Task: estimate the DFT-PBE result for ZrIBr (No. 166).
Answer: cell volume per atom 32.2 Å³ per atom

Q: What does DFT-r2SCAN give for TiAs2 (P4/nmm)?
A: The cell volume per atom is 17.0 Å³ per atom.

Q: What does r²SCANh give for SnMg₂S₄ (No. 62)?
A: The cell volume per atom is 21.8 Å³ per atom.

Q: What does DFT-PBE give for YPt2Ga (Pnma)?
A: The cell volume per atom is 18.6 Å³ per atom.

Task: estimate the r²SCAN+rVV10 result for Bi₂₅O₂₄Cl₂₇ (No. 1).
Answer: cell volume per atom 21.0 Å³ per atom

Task: estimate the r²SCAN+U result for VO (No. 166).
Answer: cell volume per atom 10.1 Å³ per atom
Measurements on VO (Fm-3m) find a volume of 8.57 Å³/atom (diffraction).

Task: estimate the r²SCAN+D4 result for (BCl3)(BrCl) (Cm).
Answer: cell volume per atom 29.9 Å³ per atom

Task: estimate the DFT-r2SCAN result for Mn5S8 (P-3m1).
Answer: cell volume per atom 18.9 Å³ per atom

Q: What does DFT-r2SCAN give for K2NiF4-type Ca2SiO4 (I4/mmm)?
A: The cell volume per atom is 10.6 Å³ per atom.
Experiment gives Ca2SiO4 (P21/c) a volume of 12.24 Å³/atom (diffraction).

Q: What does DFT-r2SCAN give for CoFe₂MnB₄ (No. 44)?
A: The cell volume per atom is 8.1 Å³ per atom.

Task: estimate the r²SCAN+rVV10 result for Sc₃Li₃Te₂O₁₂ (No. 146).
Answer: cell volume per atom 10.8 Å³ per atom

Q: What does DFT-r2SCAN give for calcite-type InBO₃?
A: The cell volume per atom is 10.5 Å³ per atom.
When it is measured, the volume is 10.36 Å³/atom (296 K, diffraction).

Task: estimate the r²SCANh result for Hf₄La₂O₁₁ (No. 167).
Answer: cell volume per atom 12.9 Å³ per atom

Q: What does r²SCAN+U give for TiMnLiO₄ (No. 12)?
A: The cell volume per atom is 10.7 Å³ per atom.

Q: What does DFT-r2SCAN give for BaThO3 (Cmcm)?
A: The cell volume per atom is 18.2 Å³ per atom.
In experiments on BaThO3 (Pm-3m), the volume is 17.98 Å³/atom (diffraction).

Task: estimate the DFT-r2SCAN result for Mo₂VNbB₄ (No. 38).
Answer: cell volume per atom 10.3 Å³ per atom

Q: What does r²SCAN+rVV10 give for RhPtAg2Cd4 (P4/mmm)?
A: The cell volume per atom is 17.4 Å³ per atom.

Task: estimate the DFT-PBE result for CrS2 (P2/c).
Answer: cell volume per atom 20.4 Å³ per atom

Task: estimate the DFT-HSE06 result for NiO₂H₂ (No. 31).
Answer: cell volume per atom 7.5 Å³ per atom
Measurements on NiO2H2 (P-3m1) find a volume of 7.80 Å³/atom (293 K, diffraction).

Q: What does DFT-r2SCAN give for Cu₂Rh₁₃ (No. 139)?
A: The cell volume per atom is 13.5 Å³ per atom.

Task: estimate the DFT-PBE result for PrB₁₂ (No. 225).
Answer: cell volume per atom 8.4 Å³ per atom

Task: estimate the DFT-r2SCAN result for IrGaSe (No. 31).
Answer: cell volume per atom 17.7 Å³ per atom

Task: estimate the r²SCAN+rVV10 result for Na2InAlSe4 (I-4).
Answer: cell volume per atom 27.4 Å³ per atom

Q: What does r²SCAN+rVV10 give for BeLiPS₄ (No. 112)?
A: The cell volume per atom is 20.3 Å³ per atom.

Q: What does DFT-r2SCAN give for Os₂PbO₆ (No. 155)?
A: The cell volume per atom is 12.7 Å³ per atom.

Q: What does r²SCAN+rVV10 give for Ni2Ta7C4S6 (R-3m)?
A: The cell volume per atom is 14.1 Å³ per atom.

Q: What does r²SCAN+rVV10 give for BaPo₂ (No. 140)?
A: The cell volume per atom is 41.5 Å³ per atom.

Q: What does r²SCAN+rVV10 give for PbTlF₃ (No. 129)?
A: The cell volume per atom is 18.9 Å³ per atom.

Task: estimate the r²SCAN+D4 result for TeS₂ (No. 61).
Answer: cell volume per atom 29.0 Å³ per atom

Task: estimate the DFT-PBE result for Ir₂ErSi (No. 141) (spin polarization neglected).
Answer: cell volume per atom 17.9 Å³ per atom

Task: estimate the DFT-HSE06 result for Th₂CsTe₆ (No. 38).
Answer: cell volume per atom 38.5 Å³ per atom

Task: estimate the r²SCAN+rVV10 result for MnLiSe₂ (No. 156).
Answer: cell volume per atom 23.6 Å³ per atom